rigid-ion Morse (force field) predicts that tetragonal Ba₂O₆SnTi (P4/mmm, #123) (initially P4/mmm) has a volume of 13.4 A^3/atom. PET-OMAD-S (machine-learned potential) predicts that tetragonal BVO (P4̄m2, #115) has a volume of 11.4 A^3/atom. Measurements on BiVO4 (Pbcn) find a volume of 13.46 Å³/atom (diffraction). MACE-MPA-0+D3(BJ) (machine-learned potential) predicts that monoclinic ordered W₀.₂₅Mo₀.₇₅S₁.₂₅Se₀.₇₅ (Cm, #8) (+0.8% (100) biaxial strain) has a strain energy per atom of 2.081 meV per atom and a mean in-plane normal stress in the tension-positive convention of 2.175 GPa. SevenNet-l3i5 (machine-learned potential) predicts that tetragonal ordered In₀.₆₂₅Sc₀.₃₇₅N (P4̄2m, #111) has a lowest zone-center optical phonon frequency (negative if imaginary) of 84.33 1/cm. r²SCAN gives a free-standing 2D crystal of MoSeTe (remark: doubtful) an electronic density of states near the Fermi level (within about 0.2 eV) of 0.163 states/eV per atom. r²SCAN+D4 predicts that BiAlSb2Te6 (R3m) (+2.4% biaxial strain in the (0001) plane) has a theoretical electronic band gap of 0.18 eV. PET-OMat-S (machine-learned potential) predicts that HfTa3C4 (Pm-3m) has a heat of formation of -0.75 eV per atom. PBE+D3(BJ) predicts that hexagonal As₂Cl₂NbY (P6̄m2, #187) has an electronic density of states near the Fermi level (within about 0.2 eV) of 0.742 states/eV per atom. HSE06+D3(BJ) gives ε-gallium(II) telluride (P6̄m2, #187) a theoretical Eg^dir of 1.108 eV. Measurements on GaTe (P63/mmc) find a smallest direct gap of 1.45 eV (film, optical transmission). LDA gives orthorhombic CuO₆ScSn₂ (Amm2, #38) a volume of 12.6 A^3/atom. EAM (force field) predicts that PdFe (R-3m) (remark: without LO-TO splitting) has a top zone-centre optical mode of 245 1/cm. rev-vdW-DF2 gives trigonal PbReS₂Se₂ (P3m1, #156) a heat of formation of 0.00 eV per atom.